Calculations on hexagonal MoRu intermetallic (space group P$\bar{6}$m2) (+1.2% biaxial strain in the (0001) plane) with DFT (PBEsol) yield a density of states within about 0.2 eV of the Fermi level of 0.968 states/eV per atom, a mean Fermi velocity of 4.770 10⁵ m/s, an energy relative to the unstrained cell of 7.947 meV/atom and a mean in-plane stress, positive in tension of 6.692 GPa.

Calculations on monoclinic gallium aluminum nitride (GaAl$_{2}$N$_{3}$) (space group Cm) (+1.5% biaxial strain in the (010) plane, other dimensions held) with DFT-LDA yield a mean electron mass of 0.27 electron masses.

With r2SCAN meta-GGA, we obtain for monoclinic antimony(V) oxide (space group P2$_{1}$/c) a mean electron mass of 0.25 electron masses.

Calculations on cubic PPb$_{2}$ScSe$_{6}$ (space group Fm$\bar{3}$m) (on the lattice of ScPb2PS6) with DFT (PBEsol) yield a calculated band gap of 0.0 eV.

With Stillinger-Weber (force field), we obtain for Zn6STe5 (space group Cm) (remark: without LO-TO splitting) a top optical phonon of 404 cm⁻¹.

Calculations on an atomically thin sheet of stannous oxide (-1.5% uniaxial strain along a shortest lattice vector) with DFT (PBEsol) yield an ionization potential of 5.5 eV.

With r2SCAN meta-GGA, we obtain for B2 CoAl (space group Pm-3m) (at 20 GPa) a density of states within about 0.2 eV of the Fermi level of 0.303 states/eV per atom and a mean Fermi velocity of 3.659 10⁵ m/s.

Calculations on monoclinic vanadium platinum sulfide (VPtS$_{4}$) (space group P2/m) (on the lattice of TaPtS4) with DFT-LDA yield a net moment of 0.2 μB per atom.

With DFT (PBE), we obtain for an atomically thin sheet of tin(IV) sulfide (+1.5% biaxial strain in its plane) a calculated smallest direct gap of 1.790 eV.

Calculations on orthorhombic Mn$_{2}$PtNi$_{5}$ intermetallic (space group Cmmm) (-1% uniaxial strain along [100]) with PET-OMat-S (machine-learned potential) yield an energy relative to the unstrained cell of 0.542 meV/atom and a uniaxial stress, positive in tension of -1.435 GPa.

Calculations on rhombohedral calcium nitride bromide (space group R$\bar{3}$m) (+0.75% biaxial strain in the (0001) plane) with rev-vdW-DF2 yield a volume of 20 Å³ per atom.

Calculations on trigonal lead zinc sulfide (PbZn$_{5}$S$_{6}$) (space group P3m1) (on the lattice of HgZn5S6) with HSE06+D3(BJ) yield a calculated smallest direct gap of 2.021 eV.

Calculations on trigonal ordered W$_{0.5}$Mo$_{0.5}$N (space group P$\bar{3}$m1) (-2% biaxial strain in the (0001) plane) with DFT (PBE) (remark: doubtful: the k-mesh, or the interpolation on it, may be too coarse) yield a density of states within about 0.2 eV of the Fermi level of 0.458 states/eV per atom.

With DFT (PBEsol), we obtain for ZrO2 (space group P21/c) (on the lattice of TiO2) a lowest optical phonon at the zone centre (negative if imaginary) of 182.7 cm⁻¹, a mean electronic relative permittivity of 5.579 and a long-wavelength refractive index (mean over directions) of 2.362. Experiment gives unstrained ZrO2 (phase not stated) a refractive index of 2.19. Experiment gives unstrained ZrO2 (tetragonal, P42/nmc) an electronic permittivity of 4.9 (orientation average).

With DFT (PBEsol), we obtain for orthorhombic perovskite strontium hafnate (space group Pnma) (+3.6% biaxial strain in the (001) plane, other dimensions held) a mean distance to the nearest neighbour of 2.208 Å, a shortest distance from O to its first shell of neighbours of 2.105 Å and a longest distance from O to its first shell of neighbours of 2.137 Å.

With DFT-LDA, we obtain for tetragonal CHfNTi (space group P4/mmm) (+1.6% uniaxial strain along [001]) a density of states within about 0.2 eV of the Fermi level of 0.311 states/eV per atom and a mean Fermi velocity of 6.349 10⁵ m/s.

With r2SCAN+rVV10, we obtain for monoclinic hafnium platinum sulfide (HfPtS$_{4}$) (space group C2/m) a density of 6.635 g/cm³, a mean distance to the nearest neighbour of 2.439 Å, a lattice constant a of 12.89 Å, a lattice constant b of 3.583 Å, a lattice constant c of 5.960 Å and a β of the conventional cell of 114.1 °.

Calculations on hexagonal tungsten(VI) oxide (space group P6/mmm) with DFT (PBE) yield a lattice constant a of 7.444 Å, a lattice constant c of 3.827 Å, a density of 6.288 g/cm³ and a mean distance to the nearest neighbour of 1.915 Å. Experiment gives it a = 7.298, c = 3.899 Å (diffraction). Experiment gives WO3 (P21/c) a density of 7.16 g/cm³ (crystalline, approximate).

Calculations on hexagonal Mg$_{2}$Pt intermetallic (space group P6$_{2}$22) (+2% biaxial strain in the (10-10) plane) with DFT (PBEsol) yield a density of states within about 0.4 eV of the Fermi level of 0.361 states/eV per atom, an energy relative to the unstrained cell of 7.043 meV/atom and a mean in-plane stress, positive in tension of 2.994 GPa.

With WC, we obtain for Ca2ZrTiO6 (space group I4/m) (remark: doubtful) a mean electron mass of 0.93 electron masses.

With SevenNet-l3i5 (machine-learned potential), we obtain for K5AgSe3 (space group P-62m) an energy of formation of -0.9 eV per atom.

Calculations on tetragonal ordered Zr$_{0.5}$Hf$_{0.5}$N (space group P4/mmm) with DFT (PBEsol) (remark: doubtful: it includes the strain energy of another functional's geometry) yield an energy of formation of -2.0 eV per atom.

With PET-OMat-S (machine-learned potential), we obtain for monoclinic PS$_{3}$Ti (space group C2/m) (remark: doubtful: it includes the strain energy of another functional's geometry) an energy of formation of -0.7 eV per atom.

Calculations on tetragonal copper tin oxide (CuSn$_{3}$O$_{4}$) (space group P4/mmm) with DFT (PBE) yield a net moment of 0.1 μB per atom.

With DFT (PBEsol), we obtain for rhombohedral bismuth manganite (space group R3m) a largest spin moment on one atom of 3.584 μB. In experiments on BiMnO3 (monoclinic perovskite, C2), the ordered moment is 3.2 μB (for Mn, 20 K, neutron powder diffraction).

Calculations on Ag2ZnV2F14 (space group C2/m) with r2SCAN meta-GGA yield a largest spin moment on one atom of 0.930 μB.

With DFT (PBE), we obtain for monoclinic magnesium zinc oxide (Mg$_{2}$ZnO$_{3}$) (space group C2/m) (-1% biaxial strain in the (010) plane) a lattice constant a of 5.192 Å, a lattice constant b of 9.131 Å, a lattice constant c of 5.183 Å, a density of 4.647 g/cm³, a mean distance to the nearest neighbour of 2.107 Å and a shortest distance from Zn to its first shell of neighbours of 2.148 Å.

With RPBE, we obtain for orthorhombic ordered Si$_{0.5}$Ge$_{0.5}$O$_{2}$ (space group Cmmm) (+3% uniaxial strain along [001]) a calculated band gap of 2.2 eV.

Calculations on tetragonal strontium niobium titanium oxide (Sr$_{2}$NbTiO$_{6}$) (space group P4/mmm) (-3% biaxial strain in the (110) plane) with rev-vdW-DF2 yield a calculated band gap of 0.0 eV.

Calculations on monoclinic calcium orthogermanate (space group P2$_{1}$/c) with rigid-ion Morse (force field) yield a shear modulus (Hill average) of 31.95 GPa, a Young's modulus (Hill average) of 82.97 GPa, a Poisson's ratio (Hill average) of 0.298, a longitudinal speed of sound in a polycrystal of 5.592 km/s, a transverse speed of sound in a polycrystal of 2.997 km/s and an elastic Debye temperature of 409.0 K.

With PBE+D3(BJ), we obtain for monoclinic AlBrCuI$_{3}$ (space group Cm) (at 0.5 GPa) a hole mass (harmonic mean over directions) of 0.849 m_e.

With DFT (PBEsol), we obtain for trigonal AlAsIn$_{2}$P$_{2}$ (space group P3m1) a hole mass (harmonic mean over directions) of 0.137 m_e, a shear modulus (Hill average) of 33.22 GPa, a Young's modulus (Hill average) of 85.70 GPa, an elastic constant C11 of 118.8 GPa and an elastic constant C12 of 45.55 GPa.